Simulation summary

compound & space group & case & observed & theory & remark & calculated direct band gap [eV] \\
\hline
potassium palladium chloride K₂PdCl₄ & P4/mmm, no. 123 & under biaxial strain of +1.5% in the (001) plane & unstrained K2PdCl4 (P4/mmm): optical gap = 1.83 eV (single crystal, 8 K, optical absorption) & HSE06@PBE & - & 3.093 \\
ordered Hf₀.₅Zr₀.₅Se₂ & P2₁/m, no. 11 & -1% uniaxial strain parallel to [100] & - & r2SCAN & - & 1.033 \\
GaSeTeTl & Cm, no. 8 & - & - & LDA & doubtful: the gap is so narrow that the bands may be crossed or inverted & 0.215 \\
calcium palladium oxide Ca₄PdO₆ & R3̄c, no. 167 & under biaxial strain of -3.6% in the (0001) plane & - & HSE06@PBE & - & 3.554 \\
AsGaInP & P3m1, no. 156 & +1.5% uniaxial strain parallel to [0001] & - & HSE06@PBE & - & 0.934 \\
S₃Se₄TeW₄ & P3m1, no. 156 & under an applied pressure of 1.5 GPa & - & r2SCAN & - & 0.866 \\
Pb4S2SeTe & Pm & +2.25% biaxial strain in the (100) plane, other dimensions held & - & PBE0@PBE & - & 1.537 \\
cesium gold indium chloride Cs₂AuInCl₆ & Pmn2₁, no. 31 & under an applied pressure of 4 GPa & - & LDA & - & 0.918 \\
ordered Hg₀.₅Zn₀.₅Se & P3m1, no. 156 & - & - & HSE06 & - & 0.827 \\
strontium aluminum titanium oxide SrAl₂TiO₆ & Imm2, no. 44 & under an applied pressure of 3 GPa & - & GLLB-SC & - & 4.003 \\
hafnium zirconium tin oxide HfZrSn₂O₈ & Pmmm, no. 47 & - & - & PBE & - & 1.785 \\
barium hafnium lead oxide Ba₂HfPbO₆ & P4/mmm, no. 123 & -1.2% uniaxial strain parallel to [001] & - & RPBE & - & 1.087 \\